{"formula": "CuAg3", "sg": "P6_3/mmc", "xc": "EAM (force field)", "volume [Å³/atom]": 15.8}
{"formula": "ordered InP0.8Sb0.2", "sg": "Imm2", "xc": "r2SCAN", "volume [Å³/atom]": 27.4}
{"formula": "HfPtCuIn", "sg": "F-43m", "xc": "r2SCAN+SOC", "volume [Å³/atom]": 16.9}
{"formula": "Ag4Sn", "sg": "I4/m", "xc": "PBEsol", "volume [Å³/atom]": 17.8}
{"formula": "MnFePt6Ni", "sg": "Fmm2", "xc": "MACE-MPA-0 (machine-learned potential)", "volume [Å³/atom]": 14.7}
{"formula": "ordered Mg0.5Cd0.5Te", "sg": "Fdd2", "xc": "PBEsol", "volume [Å³/atom]": 33.8}
{"formula": "K2CdCl4", "sg": "C2/m", "xc": "PBEsol", "volume [Å³/atom]": 26.8}
{"formula": "ZrNi2Sn", "sg": "P63/mmc", "measured": "ZrNi2Sn (Fm-3m): volume 15.45 Å³/atom (diffraction)", "xc": "MACE-MPA-0 (machine-learned potential)", "volume [Å³/atom]": 16.1}
{"formula": "BaSr2PbO5", "sg": "P-42m", "xc": "HSE06", "volume [Å³/atom]": 19.4}
{"formula": "Sc3Ru2Al", "sg": "P4/mmm", "xc": "PET-MAD-S 1.6 (machine-learned potential)", "volume [Å³/atom]": 17.4}
{"formula": "CaRh2GaSi", "sg": "I4mm", "xc": "r2SCAN", "volume [Å³/atom]": 17.4}
{"formula": "In2GaBP4", "sg": "Pmm2", "xc": "HSE06", "volume [Å³/atom]": 20.2}
{"formula": "Al2Nb2C3", "sg": "C2/m", "xc": "PBEsol", "volume [Å³/atom]": 11.5}
{"formula": "La3Ga6Si5Ge", "sg": "R3", "xc": "r2SCAN", "volume [Å³/atom]": 22.0}
{"formula": "CoAlO4", "sg": "Cmmm", "xc": "r2SCAN", "volume [Å³/atom]": 8.8}
{"formula": "LiZn7Ag6", "sg": "Amm2", "xc": "r2SCAN", "volume [Å³/atom]": 15.2}
{"formula": "Mo6Cr7", "sg": "R-3m", "xc": "PBEsol", "volume [Å³/atom]": 13.2}
{"formula": "ZrCrGe", "sg": "P-62m", "xc": "PET-OMat-S (machine-learned potential)", "volume [Å³/atom]": 16.6}
{"formula": "ordered TaNbSe1.5S1.5", "sg": "Pm", "xc": "PET-OMat-S (machine-learned potential)", "volume [Å³/atom]": 19.6}
{"formula": "TiCrMnAl", "sg": "F-43m", "xc": "PBEsol", "volume [Å³/atom]": 13.2}
{"formula": "InBiSe2", "sg": "R-3m", "xc": "PET-OMat-S (machine-learned potential)", "volume [Å³/atom]": 29.5}
{"formula": "CsEuS2", "sg": "R-3m", "xc": "r2SCAN", "volume [Å³/atom]": 31.0}
{"formula": "Ag2Al2SSe3", "sg": "C2", "xc": "r2SCAN", "volume [Å³/atom]": 23.6}
{"formula": "Al2BiSbO8", "sg": "Cmmm", "xc": "PBEsol", "volume [Å³/atom]": 10.8}